DFT results

crystal; space group; system; measured; method; remark; result
stannite CdCu2GeTe4; -; -; -; hybrid DFT (HSE06); -; calculated energy gap 0.7 eV
IrLaGe3; No. 107; -; -; DFT (r2SCAN); -; volume per atom 20 A^3/atom
Au2SiO3; P212121; -; -; DFT (r2SCAN); -; "interband spacing to the next-higher band at the electron band edge 0.00 eV; smallest energy separation to the next band among states near the valence band maximum 0.00 eV; smallest principal effective mass of holes 0.80 m_0; largest principal effective mass of holes 3.27 m_0; energy separation between the VBM and the opposite-spin valence band edge 0.00 eV; energy separation to the next band at the valence band maximum 0.18 eV"
Al3Mn; No. 139; -; -; r²SCAN, from the Fermi surface; -; directionally averaged Drude plasma energy 3.99 eV
Pt5Ba; No. 191; neutral Pt-site vacancy; -; r²SCAN with the RPA's correction; -; RPA-corrected platinum vacancy formation energy 1.17 eV
CdPdGd; No. 189; -; saturation moment per atom = 2.433 μB (4.2 K, magnetization at 5 T); DFT (r2SCAN); the magnetic order is undecided; "maximum local moment m_max 7.16 μ_B; saturation magnetization 1.33 T; absolute spin polarisation at the Fermi level 19 %; energy advantage of parallel spin alignment over the best alternative arrangement 3 meV per magnetic atom"
Heusler Co2FeGe; Fm-3m; (331) surface; -; r²SCAN+rVV10; -; work function 4.4 eV
NpTm6O12; No. 148; (0001) surface plane; -; DFT (r2SCAN); -; adsorption energy of undissociated H2O with the run's XC functional -0.89 eV
TaCu2RbTe4; No. 40; -; -; r²SCAN+rVV10; -; "elastic shear modulus 9 GPa; E 25 GPa"
Sr4Nb5O15; C2/m; (40-1) surface; -; DFT (r2SCAN); -; r2SCAN energy change on adsorption of H2 without dissociation -0.30 eV
TaCuRb2S4; No. 70; -; -; derived from HSE06, and from the study of self-trapping (r²SCAN, with the carrier's self-interaction removed), with any spin-orbit correction; -; calculated separation of the self-trapped hole level from the CBM (any SOC correction included in the gap) 2.78 eV
GaGeO3; No. 162; Ge-site In; -; r²SCAN, against HSE06's band edges; -; "depth of the donor charge transition level from the CBM 2.84 eV; acceptor level above the VBM 1.27 eV; deepest defect level measured from the nearest band edge 1.27 eV; photon energy ħω_max at the maximum of the defect emission band 1.68 eV; classical energy barrier to non-radiative capture at the defect 0.72 eV"
SnHgRb2Te4; No. 121; neutral Hg-site vacancy; -; r²SCAN+rVV10; -; change in total supercell magnetisation on introducing a vacancy 0.00 μ_B
CoCdIn2; P42/mnm; (101) surface, no spin; -; RPBE; -; specific surface energy 0.7 J/m²
Fe3Sn7; Im-3m; -; -; DFT (r2SCAN); -; "elastic shear modulus 27 GPa; E 69 GPa"
AlZr3C2 MAX phase; No. 194; (0001) surface plane, sites: 1; -; RPA, on RPBE's structures; -; adsorption energy of CO in the random phase approximation -2.49 eV
wurtzite ZnO; P63mc; -; "ZnO (P63mc): saturation moment per atom = 0.0045 μB (298 K, defect-induced magnetism, 480 nm thick film, maximum versus thickness; bulk is diamagnetic, SQUID magnetometry)"; r²SCAN+U; -; magnetic moment per atom 0.0 Bohr magnetons per atom
1T-GeTe2; P-3m1; (11-20) surface; -; r²SCAN+rVV10; -; specific surface energy 0.1 J/m²
Sn11MoO24; Pmmm; -; -; DFT (r2SCAN); -; "volumetric mass density 6.84 g cm⁻³; E_hull (compound itself excluded from the hull) 17 meV/atom; cohesive energy 4.92 eV atom⁻¹"
Ti2Rh3Cu; P4/mmm; (111) surface; -; DFT (r2SCAN); -; specific surface energy 2.2 J/m²
AlBaBO4; No. 5; (010) surface plane; -; DFT (r2SCAN); -; specific surface energy 0.8 J/m²
Sc4GeTe4; No. 12; -; -; r²SCAN+rVV10; -; volume per atom 27 A^3/atom
InMg3La4; No. 166; -; -; r²SCAN+rVV10; -; magnetic moment per atom 0.0 Bohr magnetons per atom
RuRhS4; No. 14; -; -; DFT (r2SCAN); -; formation energy per atom -0.6 eV atom⁻¹
GeAs2Te4; No. 160; (0001) surface plane; -; r²SCAN+rVV10; -; specific surface energy 0.2 J/m²
Zn2HgSe3; No. 44; -; -; DFT (r2SCAN); -; bulk modulus K 60 GPa
SrMnGe2O6; C2/c; (22-1) surface; -; DFT (r2SCAN); -; specific surface energy 0.9 J/m²
TaTe4; No. 124; -; TaTe4 (P4cc): volume = 28.89 Å³/atom (diffraction); r²SCAN+rVV10; -; volume per atom 29 A^3/atom
Ti3SiN; No. 63; -; -; r²SCAN, quasi-harmonic to first order; -; "direction-averaged linear expansion coefficient αL(300 K) computed with the r2SCAN functional 7.1 ppm/K; linear thermal expansivity α averaged from 300 K to 1000 K using the r2SCAN meta-GGA 8.4 ppm/K; thermodynamic Gruneisen parameter γth at T = 300 K from the r2SCAN meta-GGA 1.50; thermal pressure coefficient αK_T at 300 K calculated with r²SCAN 3.89 MPa/K"
RbAu3Se2; P-3m1; (0001) surface; -; DFT (r2SCAN); may be polar; specific surface energy 0.4 J/m²
SnTi4N3; No. 194; -; -; DFT (r2SCAN); -; "volumetric mass density 6.19 g cm⁻³; cohesive energy 6.09 eV atom⁻¹; N(EF) 0.501 per eV per atom"
PbAg2Se3; No. 9; -; -; r²SCAN+rVV10; -; volume per atom 28 A^3/atom